LDA predicts that Cs2Te (Fm-3m) has a volume of 53 Å³/atom.

EAM (force field) predicts that TiTaWCo9 (P3m1) (uniaxial strain ε = -1.2% along [0001]) has a volume of 12 Å³/atom.

PBE predicts that ScZnInO4 (R3m) has a volume of 13 Å³/atom.

LDA gives stannite-type CuZn2InSe4 (2 GPa) a volume of 22 Å³/atom.

GFN1-xTB (tight binding) predicts that SiGe7 (P-43m) ((110) in-plane biaxial strain of +1%) has a volume of 24 Å³/atom.

PBE gives HfMo3N4 (P2/m) ((001) in-plane biaxial strain of -3%) a volume of 10 Å³/atom.

PBE gives CaCl2 (Fm-3m) a volume of 26 Å³/atom. Measurements on CaCl2 (Pnnm) find a volume of 28.09 Å³/atom (diffraction).

CHGNet 0.3.0+D3(BJ) (machine-learned potential) gives In4Te2SeS (P3m1) (remark: doubtful: it relaxed to a cell whose proportions differ from the given one's by over 8%) a volume of 31 Å³/atom.

vdW-DF gives AuGaNI (R3m) a volume of 24 Å³/atom.

PET-OMat-S (machine-learned potential) predicts that SrSnO3 (Pm-3m) (20 GPa) has a volume of 12 Å³/atom. Measurements on SrSnO3 (Pnma) at ambient pressure find a volume of 13.13 Å³/atom (diffraction).

revPBE gives Na2Zn (I4/mcm) a volume of 28 Å³/atom.

PBEsol gives In2Ga2AlN5 (R-3m) a volume of 10 Å³/atom.

PET-OMAD-S (machine-learned potential) gives HgCdSTe (P3m1) (uniaxial strain ε = -0.75% along [11-20]) a volume of 29 Å³/atom.

r2SCAN predicts that InGa2Sb3 (Imm2) has a volume of 31 Å³/atom.

PW91 gives full-Heusler LiRhGa2 a volume of 14 Å³/atom. When it is measured, the volume is 13.55 Å³/atom (diffraction).

r2SCAN gives LaLu2AlO6 (Pmn2_1) a volume of 13 Å³/atom.

MACE-MPA-0 (machine-learned potential) gives Al3NP2 (C222) (uniaxial strain ε = +1% along [100]) a volume of 17 Å³/atom.

PET-OMat-S (machine-learned potential) predicts that SnF2 (Fm-3m) has a volume of 17 Å³/atom. When SnF2 (P212121) is measured, the volume is 18.11 Å³/atom (diffraction).

PBEsol predicts that CsCl-type ScIr has a volume of 16 Å³/atom. As measured, ScIr (Pm-3m) has a volume of 16.48 Å³/atom (diffraction).

SevenNet-l3i5 (machine-learned potential) predicts that Al3Pt2 (R-3m) has a volume of 16 Å³/atom.

rev-vdW-DF2 predicts that monoclinic InSe (C2/m) has a volume of 27 Å³/atom.

PET-MAD-S 1.6 (machine-learned potential) gives Hf2ZrTiO8 (Pm) (uniaxial strain ε = +1.6% along [010]) a volume of 11 Å³/atom.

LDA gives Fe5Co3B4 (Cm) ((010) in-plane biaxial strain of -0.8%) a volume of 8 Å³/atom.

PBEsol gives ZrHfGe2Si2 (C2) a volume of 17 Å³/atom.